Within PBEsol, wüstite (FeO) is found to have a volume of 9.7 Å^3/atom. In the lab, FeO (Fm-3m) shows a volume of 10.12 Å³/atom (298 K, diffraction).
Ba2Ni3As2P2 (Ibam) was studied in PBE, where its volume equals 20.1 Å^3/atom.
Within r2SCAN, B4 MgSe is found to have a volume of 26.2 Å^3/atom.
MgZn3Sb2S (P4/mmm) was studied in r2SCAN, where its volume equals 24.0 Å^3/atom.
IrPdSi2 (Pmn2_1) (+3% (001) biaxial strain) was studied in PBE, where its volume equals 15.2 Å^3/atom.
TiWCoAl5 (P4/mmm) was studied in RPBE, where its volume equals 15.0 Å^3/atom.
Within PBEsol, InAl5N6 (R3) is found to have a volume of 11.2 Å^3/atom.
TiNbGe2Si2 (C2) was studied in PBEsol, where its volume equals 14.9 Å^3/atom.
Ta3VS10 (Pmm2) (at 1 GPa) was studied in optB88-vdW, where its volume equals 21.8 Å^3/atom.
Within rev-vdW-DF2, Sn8SSe4Te3 (Pm) is found to have a volume of 28.9 Å^3/atom.
Within PBEsol, PbLaScO4 (I4mm) is found to have a volume of 14.5 Å^3/atom.
K2Hg3Te4 (P-43m) (at 1 GPa) was studied in PBEsol+D3(BJ), where its volume equals 34.4 Å^3/atom.
Within PET-MAD-S 1.6 (machine-learned potential), VW3 (Cmmm) (+1% (001) biaxial strain) is found to have a volume of 15.6 Å^3/atom.
Within PBE, Er3Ni13B2 (P6/mmm) is found to have a volume of 12.6 Å^3/atom.
Within PBEsol, Mg5ZnO6 (P31m) (+3% (10-10) biaxial strain) is found to have a volume of 12.2 Å^3/atom.
Within PBE, Li6HgO4 (P4_2/nmc) is found to have a volume of 10.4 Å^3/atom.
Within r2SCAN, Sn4SSeTe2 (P2/m) is found to have a volume of 28.7 Å^3/atom.
ordered Ge0.5Si0.5O2 (C2) (+2% (010) biaxial strain) was studied in MACE-MPA-0 (machine-learned potential), where its volume equals 17.1 Å^3/atom.
Ta2NbVO10 (Pm) ([100] axis strained uniaxially by +3%) was studied in PBE, where its volume equals 14.0 Å^3/atom.
Within PET-OMat-S (machine-learned potential), tetragonal SrTiO3 ([001] axis strained uniaxially by -1.5%) is found to have a volume of 12.2 Å^3/atom. In experiments on unstrained SrTiO3 (I4/mcm), the volume is 11.84 Å³/atom (diffraction).
Within PBE, Cd3Sn3SSe5 (P3m1) is found to have a volume of 32.9 Å^3/atom.
Within PBE, MnGa4 (Im-3m) is found to have a volume of 17.7 Å^3/atom.
Within r2SCAN, NbZr3O8 (I4/mmm) is found to have a volume of 10.8 Å^3/atom.
ordered Sn0.375Si0.125Ge0.5 (Cm) ([010] axis strained uniaxially by -2.25%) was studied in PBEsol, where its volume equals 26.5 Å^3/atom.